formula; space group; case; method; remark; result; experiment
InGa2BNP3; P1; -; PBEsol; doubtful; static k value 16.9; -
tetragonal Sr8Bi4OF2; I4/mmm, tetragonal; substitutional Se impurity at the Bi site (SeBi) (14-fold site), 1 of 8 replaced; r²SCAN+D3(BJ); doubtful; ΔE_sub -0.63 eV; -
orthorhombic Ag3Sn intermetallic; Imm2, orthorhombic; -; HLE17; -; "DOS near E_F (about ±0.2 eV) 0.317 states/eV per atom; Fermi-surface average of v_F 9.600 10⁵ m/s"; -
hexagonal BTO; -; substitutional P impurity at the O site (PO) (site 1 of 2), 1 of 18 replaced; r2SCAN; -; ΔE_sub 7.13 eV; -
orthorhombic LaRu2Sb2 (lanthanum ruthenium antimonide); Fmmm, orthorhombic; -; TM; -; DOS near E_F (about ±0.4 eV) 0.521 states/eV per atom; -
monoclinic Bi3SbSeTe5; Cm, monoclinic; -; r²SCAN50; -; "calculated maximum gap around the Fermi energy 2.407 eV; calculated energy gap between occupied and unoccupied states 2.407 eV"; -
α-rhombohedral boron; -; -; HSE06; -; "calculated maximum gap around the Fermi energy 2.044 eV; calculated energy gap between occupied and unoccupied states 2.044 eV"; B (phase not stated): band gap = 1.44 eV (thermal gap from intrinsic conduction, resistance versus temperature)
TaNbW2S8; P3m1; neutral Li interstitial, 36-atom cell, from the pure elements; optPBE-vdW; doubtful: it includes the strain energy of another functional's geometry; ΔE_f -1.00 eV; -
tetragonal Sc5Pd4Au intermetallic; P4/mmm, tetragonal; -; PET-OMat-S (machine-learned potential); -; mean atomic volume 18.6 Å3/atom; -
tetragonal Mn2FePtNi2 intermetallic; P4mm, tetragonal; (110) slab, 3.8 Å slab; HSE06; -; calculated energy gap 0.00 eV; -
MnVSb2O8; Cmmm; (010) surface, 9.8 Å film; r²SCAN+rVV10; -; electron work function 5.68 eV; -
orthorhombic magnesium silicon nitride; Pna21, orthorhombic; -; DD-r²SCANH; -; "calculated maximum gap around the Fermi energy 6.643 eV; calculated energy gap between occupied and unoccupied states 6.643 eV"; band gap = 5.6 eV (wurtzite-type superstructure, orthorhombic, powder, X-ray absorption and emission spectroscopy)
cubic GaAl6BN8; F-43m, cubic; neutral B-on-N antisite (BN) (next to 1 B), cell size N_atoms = 32; optPBE-vdW; -; "total spin moment per cell 1.999 μB; maximum spin magnetic moment on a single atom 0.583 μB"; -
trigonal TaFeB (tantalum iron boride); P31m, trigonal; substitutional C impurity at the B site (CB) (6-fold site), 1 of 9 replaced; PBEsol; doubtful; total spin moment per cell 0.013 μB; -
trigonal Ga4Al2P3Sb3; P3m1, trigonal; substitutional Pb impurity at the Ga site (PbGa) (site 2 of 4), 1 of 12 replaced; optB88-vdW; doubtful: it includes the strain energy of another functional's geometry; ΔE_sub 1.67 eV; -
tetragonal La4Pt intermetallic; I4/m, tetragonal; neutral Pt vacancy (VPt), 25-site supercell, μ_Pt at the Pt-rich limit; PBEsol; -; ΔE_f 2.41 eV; -
orthorhombic Ti3Ir2CoIn2Al; Amm2, orthorhombic; -; MACE-MPA-0 (machine-learned potential); -; bulk modulus K 146 GPa; -
orthorhombic WCo5Pt6 intermetallic; Cmmm, orthorhombic; -; PBEsol; -; mean atomic volume 13.3 Å3/atom; -
tetragonal W5As4 (tungsten arsenide); I4/m, tetragonal; -; rev-vdW-DF2; -; DOS near E_F (about ±0.2 eV) 0.402 states/eV per atom; -
stannite Cu2CdSnS4; I-42m; Lu substituting for Sn, 1 in 4; HSE06; -; calculated energy gap between occupied and unoccupied states 0.000 eV; -
Rb3HCl2; P-3m1; -; PBEsol; -; calculated direct band gap 3.710 eV; -
MoNi2; I4/mmm; (001) surface, 21.5 Å film; PBEsol; -; DOS near E_F (about ±0.2 eV) 1.053 states/eV per atom; -
NbNiSi; P4/nmm; Ga substituting for Si, 1 in 8; r2SCAN; -; DOS near E_F (about ±0.4 eV) 0.676 states/eV per atom; -
tetragonal BaIr2GaSn intermetallic; P4/nmm, tetragonal; neutral Ga vacancy (VGa), cell size N_atoms = 30; PBEsol; -; DOS near E_F (about ±0.4 eV) 0.437 states/eV per atom; -